Simulation summary

Q: What does hybrid DFT (HSE06) give for InGa6As7 in R3 (on the lattice of InGa6P7)?
A: The calculated E_gap is 1.87 eV.

Task: estimate the hybrid DFT (HSE06) result for Mn2GeSe4 in I-42m (-2.4% uniaxial strain along [001]).
Answer: average electron effective mass 0.62 m₀

Q: What does DFT (PBEsol) give for CuFeO2 in P63/mmc (spin-parallel state)?
A: The volume is 9.7 Å³ per atom.
Experiment gives CuFeO2 (R-3m) a volume of 11.41 Å³/atom (diffraction).

Q: What does DFT (PBEsol) give for CaLiGa3 in I-4m2 (-3% [100] uniaxial strain)?
A: The mean density of states in a window of roughly ±0.2 eV centred on EF is 0.362 states/eV per atom, the E_strain is 3.781 meV atom⁻¹ and the σ_uniaxial (tensile > 0) is -1.939 GPa.

Q: What does DFT (PBEsol) give for CsAgPdSe2 in Imm2?
A: The enthalpy of formation is -0.34 eV per atom.

Q: What does DFT (LDA) give for BaPbAsCl in Pmm2 (remark: doubtful: it includes the strain energy of another functional's geometry)?
A: The enthalpy of formation is -1.08 eV per atom.

Q: What does HSE06+D3(BJ) give for C12H10CuN12 in P-1 (remark: doubtful: the cells may be in different spin or electronic states, so their differences needn't come from the stated change)?
A: The calculated E_gap is 3.77 eV.

Task: estimate the rMS-RPBEl result for LaNiAs in P63/mmc.
Answer: volume 20.4 Å³ per atom